Calculated properties

rutile (titanium dioxide) / r2SCAN / volume: 10 Å^3/atom [experiment: volume 10.41 Å³/atom (diffraction)]
Th2SiGeTe2 [P4/mmm, no. 123], m/n superlattice, m = 1, n = 1 / SevenNet-0 (machine-learned potential) / volume: 27 Å^3/atom
WTeO6 [R32, no. 155], m/n superlattice, m = 2, n = 2 / PBEsol / volume: 12 Å^3/atom
Ta2SnSiC4 [P3m1], 2 + 2 superlattice / PBEsol / volume: 14 Å^3/atom
Sn2Pb2S2TeSe [Pm, no. 6], m/n superlattice, m = 1, n = 1 / r2SCAN / volume: 29 Å^3/atom
WSTe [P6_3mc, no. 186] / rev-vdW-DF2 / volume: 22 Å^3/atom
Ga4InAlP6 [P3m1, no. 156], m/n superlattice, m = 2, n = 2 / GFN1-xTB (tight binding) / volume: 23 Å^3/atom
ordered Mo0.5W0.5B4 [Pmmn, no. 59], m/n superlattice, m = 2, n = 2 / PBEsol / volume: 8 Å^3/atom
BiSbSe3 [Cc] / MACE-MPA-0 (machine-learned potential) / volume: 31 Å^3/atom
GaAlIn2AsSb3 [Pmm2, no. 25], m/n superlattice, m = 1, n = 1 / PBE / volume: 31 Å^3/atom
In2Al2As2BiSb [Pmm2, no. 25], m/n superlattice, m = 2, n = 2 / PET-OMAD-S (machine-learned potential) / volume: 29 Å^3/atom
PbSnSi2CGe3 [Pmm2, no. 25], m/n superlattice, m = 1, n = 1 / PBEsol / volume: 22 Å^3/atom